Simulation summary

When rhombohedral CsScSSe (R3m) is calculated with HSE06, the mean atomic volume is 27.6 Å³/atom. We ran GGA-PBEsol on monoclinic ordered In₀.₅Ga₀.₅S (C2/c) and found that its mean atomic volume is 23.3 Å³/atom. We ran LDA on ZrIrBi (F-43m) and found that its mean atomic volume is 21.3 Å³/atom. When Ca2VAsO7 (Cm) (+1% uniaxial strain along [100]) is calculated with PET-MAD-S 1.6 (machine-learned potential), the mean atomic volume is 14.6 Å³/atom. When tetragonal BaPt₂Cd₂ (I4/mmm) (under an applied pressure of 3 GPa) is calculated with MACE-MPA-0 (machine-learned potential), the mean atomic volume is 23.5 Å³/atom. We ran GGA-PBEsol on monoclinic V₄S₃O₃ (C2) and found that its mean atomic volume is 13.9 Å³/atom. When NaCl-type BaO (under an applied pressure of 2 GPa) is calculated with LDA, the mean atomic volume is 19.6 Å³/atom. We ran r²SCAN on icosahedral boron arsenide (B₆As) and found that its mean atomic volume is 9.2 Å³/atom. We ran optB88-vdW on rhombohedral MgHf₂C (R-3m) and found that its mean atomic volume is 18.0 Å³/atom. When monoclinic CaAl₂Ge₂ (C2/m) is calculated with r²SCAN, the mean atomic volume is 21.5 Å³/atom. As measured, CaAl2Ge2 (P-3m1) has a volume of 21.68 Å³/atom (293 K, diffraction). When trigonal Ga₃AsSb₂ (P3m1) (under an applied pressure of 8 GPa) is calculated with GAM, the mean atomic volume is 25.5 Å³/atom. We ran r²SCAN on orthorhombic Cs₂CaTe₂ (Ibam) and found that its mean atomic volume is 50.7 Å³/atom.